First-principles data

Formula  Symmetry  Method  Remark  B/G ratio  Longitudinal acoustic velocity [km/s]  Transverse wave speed cT [km/s]  Average speed of sound [km/s]  T_Debye [K]  κ_min [W/mK]  measured
Sc5PdAl4  #123  r²SCAN  metallic, and in good metals electrons carry most of the heat  1.96  6.20  3.42  3.81  425  1.0  -
La8RhIr4  R-3m  r²SCAN  metallic, and in good metals electrons carry most of the heat  2.38  2.88  1.49  1.67  158  0.33  -
C2H5Li2NO6S  #33  r2SCAN+rVV10  -  2.25  5.36  2.83  3.16  454  1.4  -
LaGa2Al2  P4/nmm  r²SCAN  metallic, and in good metals electrons carry most of the heat  2.34  4.65  2.43  2.72  295  0.70  -
Nb2Ga3Al3  #115  r²SCAN  metallic, and in good metals electrons carry most of the heat  1.27  6.64  4.12  4.54  541  1.3  -
La2NiPdGe4  #38  r²SCAN  metallic, and in good metals electrons carry most of the heat  2.08  4.63  2.51  2.80  306  0.72  -
La2Ni4PdGa3  P-4m2  r²SCAN  metallic, and in good metals electrons carry most of the heat  4.46  4.24  1.76  1.99  229  0.65  -
NaB3H8 (sodium octahydridotriborate)  #31  r2SCAN+rVV10  -  1.86  5.46  3.05  3.40  505  1.6  -
KFe2As2  #139  r²SCAN  -  1.57  3.80  2.23  2.47  264  0.59  Debye temperature 224 K (single crystal, calorimetric, relaxation calorimetry)
Mn2RhAu6  #12  r²SCAN  metallic, and in good metals electrons carry most of the heat  3.55  3.60  1.63  1.84  215  0.59  -
TiV5Mn4  #123  r²SCAN  metallic, and in good metals electrons carry most of the heat  1.20  5.36  3.37  3.71  461  1.2  -
CaPtCuAl5  Imm2  r²SCAN  metallic, and in good metals electrons carry most of the heat  1.64  5.75  3.34  3.70  423  1.0  -